First-principles data

Formula; Symmetry; Case; measured; Functional; Cell volume per atom [Å3/atom]
BaCdO₂; P4/mmm; -; BaCdO2 (Pnma): volume 16.86 Å³/atom (diffraction); MACE-MPA-0 (machine-learned potential); 18
Pt2PdFe9; P4/mmm; -; -; EAM (force field); 12
Pt₂SSe₅Sn; P3m1; +1% biaxial strain parallel to (0001); -; r²SCAN+D3(BJ); 22
Al₆CuSb₂; P6̄2m; -; -; r2SCAN; 19
niobium monotelluride; P6₃/mmc; -; -; vdW-DF3-opt1; 21
half-Heusler TiPtGe; F-43m; -; -; optB88-vdW; 18
iron monosilicide; P2₁/c; -0.8% [100] uniaxial strain; -; vdW-DF2; 12
Kr; Fm-3m; at 2 GPa; -; rVV10; 35
AgIn₂Ni₃Zr₂; P4̄m2; -; -; WC; 16
Hf2GaC; R3m; at 2 GPa; -; HSE06; 16
CuFO₂; C222₁; -; -; rev-vdW-DF2; 11
C34H42N6NiS4; P-1; at 0.5 GPa; C34H42N6NiS4 (P-1) at ambient pressure: volume 10.96 Å³/atom (296 K, diffraction); r²SCAN+rVV10; 10
MnRhCoAl; F-43m; -; -; MACE-MPA-0 (machine-learned potential); 13
HfMo3Cr2N6; P3m1; -; -; r2SCAN; 10
MoN₂W; P6̄m2; pressurized to 5 GPa; -; PET-OMat-S (machine-learned potential); 10
BaSiCl6; Fm-3m; -; -; PET-MAD-S 1.6 (machine-learned potential); 36
HfLa; Pm3̄m; -; -; HSE06; 29
TaMo8; I4/mmm; +1% biaxial strain in the (100) plane; -; PBEsol; 16
ClF₅K₃Rh; Cm; -; -; HSE06; 23
Sn4GeSiC2; Pm; -; -; r2SCAN; 23
Mn₄Ni; I4/m; -; -; SevenNet-l3i5 (machine-learned potential); 11
Ag₂Cu₃Ru₄; Imm2; pressurized to 8 GPa; -; r2SCAN; 13
PbS₂Se₂W; P3m1; -; -; r²SCAN+rVV10; 23
C₂₂H₁₈O₂; P1̄; pressurized to 0.5 GPa; C22H18O2 (P-1) at ambient pressure: volume 9.35 Å³/atom (100 K, diffraction); rVV10; 9